According to DFT-LDA, a slab model of the (101) surface of BaRu2As2 (approximately 8 Å thick, indexed in the ordered unit cell, with P on the outermost As sites) has a vacuum work function of 4.23 eV.
According to r2SCAN+rVV10, the (100) surface plane of CaPt2Ga2 in I4/mmm (8.2 Å thick film) has a vacuum work function of 3.93 eV.
According to HSE, the (10-10) surface plane of Ni6Zn2Ge in P-62m (5.9 Å thick film) has a vacuum work function of 4.66 eV.
At the BEEF-vdW level, the (001) surface of NiSb2 in Pa-3 (6.2 Å film) shows a vacuum work function of 4.57 eV.
At the SOGGA level, the (110) surface plane of Ba3Rh in Cmcm (12.2 Å thick film) shows a vacuum work function of 2.30 eV.
When FeSi2 (Cmce) is measured, the work function is 4.7 eV (film, ultraviolet photoelectron spectroscopy). According to DFT-LDA, the (110) surface plane of tetragonal iron disilicide (5.7 Å thick film) has a vacuum work function of 5.09 eV.
At the r2SCAN+D3(BJ)-ATM level, the (110) surface of SrCaAg2 in P4/mmm (8.0 Å film) shows a vacuum work function of 2.72 eV.
At the HSE level, a 2D form of Ti2ZrMoSe8 shows a vacuum work function of 5.70 eV.
According to WC, the (001) surface plane of Pt2Pd5 in C2/m (18.2 Å thick film) has a vacuum work function of 4.70 eV.
According to HSE, the (11-20) surface plane of Sr2AuAl in R3m (6.7 Å thick film) has a vacuum work function of 2.92 eV.
At the r²SCAN level, the (100) surface of HfAu5 in C2/m (8.8 Å film) shows a vacuum work function of 4.88 eV.
At the DFT-LDA level, the (100) surface plane of D022 TaNi3 in I4/mmm (5.4 Å thick film) shows a vacuum work function of 4.82 eV.
According to r²SCAN, the (101) surface plane of In4Sn in P4/nbm (9.2 Å thick film) has a vacuum work function of 4.06 eV.
At the r2SCAN+SOC level, the (010) surface of Sc2Pt2Ga3Al in Cm (8.4 Å film) shows a vacuum work function of 4.44 eV.
According to HSE, a sheet of Nb2Se has a vacuum work function of 3.96 eV.
At the r2SCAN+SOC level, the (100) surface plane of ScRuPtSn in I-4m2 (6.4 Å thick film) shows a vacuum work function of 4.06 eV.